Calculated properties

Mn2FeCo, (11-20) film, about 7 Å thick, with Cr for the outermost Mn
functional: DFT-LDA
remark: doubtful
vacuum work function: 4.12 eV

Sn2HfS2Se4 (space group C2/m, no. 12), 2D form, 1-layer
functional: HLE17
calculated electronic band gap: 0.69 eV

Ga5P2AsSb2 (space group Imm2, no. 44), (100) surface, thickness t = 8.1 Å
functional: DFT (PBEsol)
E_vac − E_VBM: 4.64 eV

PdCo (space group P-3m1, no. 164)
functional: HSE06 hybrid DFT
remark: doubtful: it includes the strain energy of another functional's geometry
heat of formation: -0.11 eV per atom

ScNbO4 (space group C2/m), (110) surface, 11.1 Å film
functional: DFT-LDA
calculated minimum direct band gap: 3.503 eV
measured: bulk ScNbO4 (monoclinic wolframite-type, P2/c): band gap = 4.8 eV (powder, UV-vis diffuse reflectance)

YPt2Cu2 (space group I4/mmm)
functional: vdW-DF-C09
density of states within about 0.2 eV of the Fermi energy: 0.341 states/eV per atom

ZnAgYLa (space group P4mm, no. 99), (110) surface, thickness t = 7.7 Å
functional: WC
remark: doubtful: it includes the strain energy of another functional's geometry
specific surface energy: 1.20 J/m2

chalcopyrite copper indium telluride, cadmium-for-copper substitution (Cd(Cu)), 1 of 8 replaced
functional: HSE06 hybrid DFT
substitution energy: 0.70 eV

Sn3Ta2SSe9 (space group P3m1, no. 156), neutral tantalum vacancy (V(Ta)) (site 1 of 2), supercell of 45 atoms
functional: TASK
density of states within about 0.4 eV of the Fermi energy: 0.246 states/eV per atom

YGe2NbO8 (space group I-4m2), Bi substituting for Ge (site 1 of 2), 1 in 6
functional: SOGGA
remark: doubtful
substitution energy: 4.34 eV

PdCu3Ga3 (space group P63/m), (0001) surface, 6.3 Å film
functional: r2SCAN meta-GGA
vacuum work function: 4.57 eV

FeTiSi (space group Pnma, no. 62), (010) surface, thickness t = 5.8 Å
functional: r2SCAN meta-GGA
density of states within about 0.2 eV of the Fermi energy: 0.834 states/eV per atom

ordered Mg0.5Cd0.5S (space group P-4m2, no. 115), (100) surface, thickness t = 14.2 Å
functional: DFT (PBEsol)
calculated minimum direct band gap: 2.067 eV

ZrHfSeTe3 (space group Cm, no. 8)
functional: vdW-DF-C09
calculated electronic band gap: 0.00 eV

chalcopyrite zinc tin phosphide
functional: HSE06 hybrid DFT
calculated largest energy gap near the Fermi level: 1.717 eV
calculated ε(lowest unoccupied) − ε(highest occupied): 1.717 eV
measured: band gap = 1.45 eV (chalcopyrite)

δ-lithium aluminate, (110) surface, thickness t = 9.6 Å
functional: LAK
remark: doubtful: it includes the strain energy of another functional's geometry
specific surface energy: 2.19 J/m2

CoHf2N2 (space group I4/mmm, no. 139)
functional: r2SCAN meta-GGA
mean atomic volume: 11.6 Å³/atom

SnAgSiAs3 (space group P1, no. 1)
functional: SG4
remark: doubtful: it includes the strain energy of another functional's geometry
heat of formation: 0.05 eV per atom

Sn2Pb3Se5, film with its surfaces parallel to the (010) planes, t_film ≈ 9 Å, surface ∥ parent {100}_cubic, outermost Sn → Ge
functional: HSE06 hybrid DFT
calculated minimum direct band gap: 1.002 eV

AuPt2Sr6 (space group P-31m, no. 162), (11-20) surface, thickness t = 14.8 Å
functional: r²SCAN+SOC
vacuum work function: 2.57 eV

Sc6Sb3AsSe2 (space group C2/m, no. 12)
functional: r2SCAN meta-GGA
density of states within about 0.4 eV of the Fermi energy: 0.377 states/eV per atom

potassium perrhenate (space group I41/a, no. 88), neutral rhenium vacancy (V(Re)), supercell of 24 atoms
functional: LDA+SOC
M_tot per cell: 2.999 Bohr magnetons
largest single-site spin moment (m_max): 0.646 Bohr magnetons
maximum absolute local orbital moment: 0.007 Bohr magnetons

Sc8P3Te3S (space group R-3m), neutral P interstitial, 30-atom cell
functional: r2SCAN meta-GGA
density of states within about 0.4 eV of the Fermi energy: 0.455 states/eV per atom

MgCu4P2 (space group P42/mnm), (001) surface, 9.3 Å film
functional: r2SCAN meta-GGA
vacuum work function: 4.87 eV